According to PBE, orthorhombic FeSbO$_{4}$ (iron antimonate) [F222, #22] has a cell volume per atom of 12.8 Å^3/atom.
At the r²SCAN level, orthorhombic Sn$_{2}$SiGeO$_{8}$ [Imm2, #44] shows a length of lattice vector a of 6.423 Å, a unit-cell parameter b of 6.461 Å, a unit cell dimension c of 5.992 Å, a ρ of 6.226 g/cm3 and an average nearest-neighbor distance of 1.858 Å.
At the PET-OMat-S (machine-learned potential) level, rhombohedral Li$_{2}$Sr$_{6}$SbAsO$_{12}$ [R$\bar{3}$, #148] (biaxially strained by -0.8% in the (11$\bar{2}$0) plane) shows an E$_{strain}$ of 0.989 meV per atom and an avg. in-plane stress (+ = tension) of -1.458 GPa.
At the MS2 level, Cr3Si [Fm-3m] (+3% biaxial strain in the (110) plane) (remark: doubtful) shows a cell volume per atom of 12.1 Å^3/atom. Measurements on unstrained Cr3Si (Pm-3n) find a volume of 11.81 Å³/atom (diffraction).
According to revPBE, inverse perovskite Ba$_{3}$PbO has a bulk modulus B$_{0}$ of 32 GPa.
At the PBE level, tetragonal Li$_{2}$TaNbO$_{6}$ [P4/m, #83] shows a lowest ω$_{opt}$(Γ) (< 0 if imaginary) of -212.9 cm-1.
At the revPBE level, rocksalt sodium chloride (uniaxial strain ε = +2% along [001]) shows a cell volume per atom of 24.7 Å^3/atom. When unstrained NaCl (Fm-3m) is measured, the volume is 21.99 Å³/atom (293 K, diffraction).
At the LDA level, MoRu2Co [P-6m2] shows a computed E$_{gap}$ of 0.00 eV.
According to PBE, trigonal CoNiCu [P3m1, #156] (-2.4% [11$\bar{2}$0] uniaxial strain, lateral dimensions fixed) has a total magnetic moment per atom of 0.72 Bohr magnetons per atom.
According to HSE06, orthorhombic Na$_{2}$SeO$_{4}$ (sodium selenate) [Fddd, #70] (+2.4% [001] uniaxial strain, lateral dimensions fixed) has a computed E$_{gap}$ of 5.21 eV.
At the bond-order (force field) level, ZB gallium arsenide (uniaxial strain ε = +0.8% along [110]) shows an E$_{strain}$ of 0.485 meV per atom and a longitudinal stress in uniaxial tension (+) or compression (−) of 0.858 GPa.
At the r2SCAN+D3(BJ)-ATM level, trigonal Al$_{2}$NP [P3m1, #156] shows a cell volume per atom of 13.7 Å^3/atom.
At the PET-MAD-S 1.6 (machine-learned potential) level, rhombohedral Sc$_{4}$C$_{3}$ [R$\bar{3}$m, #166] shows an elastic constant C$_{44}$ of 75.83 GPa, a ν$_{VRH}$ of 0.290, a v$_{L}$ (polycrystal) of 7.705 km/s, a polycrystalline shear wave velocity of 4.191 km/s and a θ$_{D}$ from elastic constants of 551.0 K.
At the PBEsol level, PbSnZr2O6 [P4/mmm] (remark: doubtful) shows a hole effective mass (harmonic mean over directions) of 0.422 m0.
At the PBEsol level, rhombohedral Fe$_{2}$InO$_{4}$ [R$\bar{3}$m, #166] (biaxially strained by +3% in the (0001) plane) shows a length of lattice vector a of 3.469 Å, a unit cell dimension c of 24.52 Å, a ρ of 5.663 g/cm3, an average nearest-neighbor distance of 2.017 Å, a d$_{min}$(Fe–first shell) of 1.968 Å and a maximum first-shell Fe–neighbour separation r$_{max}$ of 2.111 Å. Experiment gives unstrained Fe2InO4 ((1,1)-type, R-3m) a = 3.339 Å.
According to r²SCAN, cubic lead scandium tantalate [Fm$\bar{3}$m, #225] has a cell volume per atom of 13.4 Å^3/atom.